AgAuRu2Se5 [Pc] by r2SCAN+rVV10 -> cell volume per atom 19 Å³/atom
β-Cu3Sb, spin polarisation off by r2SCAN+rVV10 -> cell volume per atom 14 Å³/atom
lithiated spinel TiLiO2 by DFT-r2SCAN -> cell volume per atom 9 Å³/atom
MnSe [P63mc] by r2SCAN+rVV10 -> cell volume per atom 25 Å³/atom; vs experiment: volume 24.70 Å³/atom (diffraction)
triclinic NbZrAg3S5 [P1] by r2SCAN+rVV10 -> cell volume per atom 20 Å³/atom
tetragonal WRuO4 [P-42_1m] by DFT-r2SCAN -> cell volume per atom 11 Å³/atom
triclinic FeZnBi2Te5 [P-1] by r2SCAN+rVV10 -> cell volume per atom 32 Å³/atom
tetragonal Cu2AgAsO4 [P-42_1c] by r2SCAN+rVV10 -> cell volume per atom 13 Å³/atom
trigonal NbGaCoS5 [P-3m1] by r2SCAN+rVV10 -> cell volume per atom 18 Å³/atom
triclinic Sn6S42P12 [P1] by r2SCAN+rVV10 -> cell volume per atom 23 Å³/atom
monoclinic Nb4Zr3N8 [P2/m] by DFT-r2SCAN -> cell volume per atom 12 Å³/atom
tetragonal Al2Ba2Se5 [I-42m] by DFT-r2SCAN -> cell volume per atom 31 Å³/atom
orthorhombic Cr6B [Cmcm] by DFT-r2SCAN -> cell volume per atom 12 Å³/atom
CuPtS2 [P-4m2] by r2SCAN+rVV10 -> cell volume per atom 18 Å³/atom
orthorhombic AlGe5Bi2 [Pmm2] by r2SCAN+rVV10 -> cell volume per atom 24 Å³/atom
rhombohedral TiMgN2 [R-3m] by DFT-r2SCAN -> cell volume per atom 10 Å³/atom